r2SCAN+rVV10 run on PNiSe3 [C2/m], at 4.5 GPa finished: mean atomic volume = 18.8 Å^3/atom
rev-vdW-DF2 run on InGaTe2 [P3m1] finished: mean atomic volume = 33.3 Å^3/atom
MACE-MPA-0 (machine-learned potential) run on hexagonal C2TaV [No. 187] finished: mean atomic volume = 10.0 Å^3/atom
GGA-PBEsol run on orthorhombic HfO6Sr2Ti [No. 38], +3% biaxial strain in the (001) plane finished: mean atomic volume = 13.5 Å^3/atom
SevenNet-l3i5 (machine-learned potential) run on PdNi3Si4 [Pm], +1.2% uniaxial strain along [001] finished: mean atomic volume = 12.9 Å^3/atom
GGA-PBEsol run on hexagonal CoCu [No. 187] finished: mean atomic volume = 11.0 Å^3/atom
EAM (force field) run on CsCl-type NiZr finished: mean atomic volume = 15.6 Å^3/atom [observed: NiZr (Cmcm): volume 16.65 Å³/atom (diffraction)]
rigid-ion Morse (force field) run on orthorhombic Ca2O6SnTi [No. 25] (remark: doubtful) finished: mean atomic volume = 12.2 Å^3/atom
GGA-PBE run on ScGaZnO4 [R3m], -4.5% uniaxial strain along [11-20] finished: mean atomic volume = 11.5 Å^3/atom
GGA-PBE run on Ta2S5 [Cmmm] finished: mean atomic volume = 24.7 Å^3/atom
GGA-PBEsol run on tetragonal GeO8SiZr2 [No. 115] finished: mean atomic volume = 10.3 Å^3/atom
SevenNet-l3i5 (machine-learned potential) run on tetragonal ordered Ta0.5Nb0.5C [No. 123] finished: mean atomic volume = 11.3 Å^3/atom